Calculated properties

Compound & Space group & experiment & Functional & Result \\
\hline
In$_{2}$CrF$_{4}$ & I4/mmm, #139 & - & HSE & sizes of the largest moments within atomic spheres (Cr) 3.07 μB \\
NH$_{4}$CoPO$_{4}$·H$_{2}$O & Pnma, #62 & - & HSE & sizes of the largest moments within atomic spheres (Co) 2.62 μB \\
CsWH2Cl8 & P-1 & - & HSE & sizes of the largest moments within atomic spheres (W) 0.59 μB \\
MnTa$_{2}$F$_{12}$ & P$\bar{1}$, #2 & - & HSE & sizes of the largest moments within atomic spheres (Mn) 4.28 μB \\
yttrium nickelate (YNiO$_{3}$) & R$\bar{3}$c, #167 & YNiO3 (monoclinic distorted perovskite, insulating state, P21/c): ordered moment 1.4 μB (powder, for Ni) & HSE & sizes of the largest moments within atomic spheres (Ni) 1.15 μB \\
SrAcCu$_{2}$F$_{8}$ & I$\bar{4}$, #82 & - & HSE & sizes of the largest moments within atomic spheres (Cu) 0.45 μB \\
BaBe2MnF8 & C2/m & - & HSE & sizes of the largest moments within atomic spheres (Mn) 4.22 μB \\
CoRe2O8 & P-3m1 & - & HSE & sizes of the largest moments within atomic spheres (Co) 2.64 μB \\